Calculated properties

HSE12 gives tetragonal Pt₂Ag₃ intermetallic (space group I4/mmm, no. 139) a calculated band gap of 0.0 eV.

DFT-HSE06 gives a (112̄0) slab of trigonal IrCo₃Ni₂ intermetallic (space group P3m1, no. 156) (7.7 Å thin film) a calculated band gap of 0.0 eV.

HSE03 predicts that the monoclinic gallium aluminum phosphide Ga₂Al₃P₅ (100) surface (space group C2, no. 5) (8.6 Å thin film) has a calculated band gap of 1.0 eV.

HISS gives the cubic cesium vanadium chloride CsVCl₆ (110) surface (space group F4̄3m, no. 216) (10.6 Å thin film) a calculated band gap of 2.5 eV.

DFT-HSE06 gives the monoclinic zirconium titanium carbide Zr₂Ti₂C₃ (001) surface (space group C2/m, no. 12) (15.8 Å thin film) a calculated band gap of 0.0 eV.

DFT-HSE06 predicts that Ag2CdSnS3Se (space group Cm) has a calculated band gap of 1.2 eV.

r2SCAN+SOC predicts that the tetragonal strontium copper arsenide SrCu₂As₂ (100) surface (space group P4/nmm, no. 129) (6.4 Å thin film) has a calculated band gap of 0.0 eV. Measurements on bulk SrCu2As2 (I4/mmm) find a band gap of 0 eV (metallic, no gap).

DFT-HSE06 gives Sr3CaZr4O12 (space group P-42m) a calculated band gap of 5.3 eV.

DFT-HSE06 gives the (11-20) surface of Rb2LiIrH6 (space group P-3m1) (8.9 Å film) a calculated band gap of 3.1 eV.

DFT-HSE06 gives the monoclinic iridium aluminum germanide Ir₂Al₈Ge (010) surface (space group C2/m, no. 12) (21.4 Å thin film) a calculated band gap of 0.0 eV.

DFT-PBEsol predicts that delafossite CuGaO₂ (space group R3̄m, no. 166) has a calculated band gap of 0.9 eV. Experimentally, it has a band gap of 2.55 eV (powder, optical absorption).

HSE12s gives a (100) slab of tetragonal Mg₄Zr₅ intermetallic (space group I4/mmm, no. 139) (14.1 Å thin film) a calculated band gap of 0.0 eV.

DFT (LDA) gives the β-BiFeO₃ (001) surface (8.1 Å thin film) (remark: not the ground state) a calculated band gap of 0.0 eV.

LAK gives orthorhombic yttrium scandium oxide YSc₃O₆ (space group Pmn2₁, no. 31) a calculated band gap of 3.3 eV.

HSEsol gives a (001) slab of tetragonal TaPd₂ intermetallic (space group I4/mmm, no. 139) (16.7 Å thin film) a calculated band gap of 0.0 eV.

DFT-r2SCAN predicts that orthorhombic Ta₃NbCo₈ intermetallic (space group Imm2, no. 44) has a calculated band gap of 0.0 eV.